How well do first-principles methods describe Na2CuF4 (P21/c)?

Volume
- calculated, r2SCAN+U+rVV10: 11.74 Å³/atom
- calculated, MACE-MPA-0 (machine-learned potential): 13.08 Å³/atom
- calculated, r²SCAN: 12 Å³/atom
- calculated, PBE: 12.95 Å³/atom
- calculated, vdW-DF-C09: 12.19 Å³/atom
- calculated, CHGNet 0.3.0 (machine-learned potential): 12.76 Å³/atom
- calculated, SevenNet-0 (machine-learned potential): 12.78 Å³/atom
- calculated, PBEsol: 12.28 Å³/atom
- calculated, r2SCAN+U: 11.96 Å³/atom
- calculated, PET-OMat-S (machine-learned potential): 12.82 Å³/atom
- calculated, vdW-DF: 13.34 Å³/atom
- calculated, HSE06: 12.4 Å³/atom
- calculated, r2SCAN+rVV10: 11.78 Å³/atom
- calculated, SevenNet-l3i5 (machine-learned potential): 12.8 Å³/atom
- expt.: 12.26 Å³/atom (diffraction)

Bulk modulus
- calculated, r2SCAN+U+rVV10: 60 GPa
- calculated, r2SCAN+U: 56 GPa
- calculated, r²SCAN: 53.9 GPa
- expt.: 46.1 GPa (neutron powder diffraction to 5 GPa)